DFT results

Crystal & Symmetry & Theory & Remark & Result & experimental value \\
\hline
RbBi2 & Fd-3m & LAK & - & length of lattice vector a 9.837 Å & a = 9.609 Å (C15) \\
zircon (ZrSiO$_4$) & - & DFT-LDA & - & length of lattice vector a 6.561 Å; cell length c 5.936 Å & a = 6.616 Å (zircon, X-ray diffraction) \\
Heusler Mn2VAl & Fm-3m & revPBE & - & volume per atom 12.5 Å³ per atom & - \\
iodine monochloride & P2$_1$/c & B3LYP & it relaxed far from the starting structure & E$_f$ -0.14 eV per atom & formation enthalpy -8.44 kcal/mol (α, 298 K) \\
spinel nickel chromite & Fd$\bar{3}$m & HSE06 hybrid DFT & - & elastic constant C$_{33}$ 260 GPa; elastic constant C$_{44}$ 87.7 GPa; elastic constant C$_{66}$ 87.7 GPa & C44 83.5 GPa (spinel) \\
NaCl-type lithium hydride & - & r2SCAN meta-GGA & - & rigidity modulus μ of the isotropic aggregate 44.4 GPa; polycrystalline elastic modulus E 94.4 GPa; isotropic Poisson's ratio 0.0644; elastic constant C$_{11}$ 83.3 GPa; elastic constant C$_{12}$ 12.6 GPa; elastic constant C$_{13}$ 12.6 GPa & shear modulus 36 GPa (isotropic average of measured elastic constants), Young's modulus 77.6 GPa (powder, ultrasonic pulse-echo), Poisson's ratio 0.106 (isotropic average of measured elastic constants), C11 67.5 GPa (NaCl type, single crystal, 298 K, 7Li isotope, ultrasonic), C12 15.4 GPa (single crystal, 298 K, 7Li isotope, adiabatic) \\
TlCr$_5$Se$_8$ (thallium chromium selenide) & C2/m & optB88-vdW & - & E$_f$ -0.56 eV per atom & - \\
m-lanthanum vanadate & - & HSE06 hybrid DFT & - & calculated bandgap 5.27 eV & band gap 3.5 eV (monoclinic monazite, powder) \\
gadolinium orthoferrite & Pnma & r2SCAN+U, at 300 K with vibrations & - & volume per atom 11.7 Å³ per atom & volume 11.50 Å³/atom (diffraction) \\
L21 GaVNi$_2$ & - & revTPSS & - & net magnetization 0.00 μ_B/atom & - \\
osmium tetroxide & C2/c & HSE06 hybrid DFT & - & volume per atom 20.5 Å³ per atom & OsO4 (C2): volume 16.43 Å³/atom (diffraction) \\
2H-tungsten diselenide & P6$_3$/mmc & PBE+D3 & the highest of several in any direction & wavenumber of the LO mode at the zone centre 304 cm^-1 & - \\
D03 GaFe$_3$ & - & vdW-DF2 & from a calculation that gave no moduli & elastic constant C$_{11}$ 104 GPa; elastic constant C$_{12}$ 132 GPa; elastic constant C$_{13}$ 132 GPa; elastic constant C$_{33}$ 104 GPa; elastic constant C$_{44}$ 91.1 GPa; elastic constant C$_{66}$ 91.1 GPa & - \\
La2Ti2O7 & P21 & r2SCAN0 & - & clamped-ion dielectric permittivity ε(∞) 4.52 & - \\
TiCoSn intermetallic & F$\bar{4}$3m & AM05 & - & length of lattice vector a 5.868 Å & a = 5.997 Å (C1_b half-Heusler, 298 K) \\
D03 triiron silicide & - & optB88-vdW & - & longitudinal sound speed 6.83 km/s; transverse speed of sound 3.57 km/s; Θ$_D$ 528 K & Debye temperature 437 K (calorimetric) \\